Benchmark for C7H9NO6S (P-1)

### Volume
| source | value | notes |
|---|---|---|
| SevenNet-l3i5+D3(BJ) (machine-learned potential) | 9.077 Å³/atom | calculated |
| rVV10 | 9.428 Å³/atom | calculated |
| r2SCAN+D3(BJ) | 9.239 Å³/atom | calculated |
| r2SCAN+rVV10 | 9.17 Å³/atom | calculated |
| measured | 9.66 Å³/atom | 293 K, diffraction |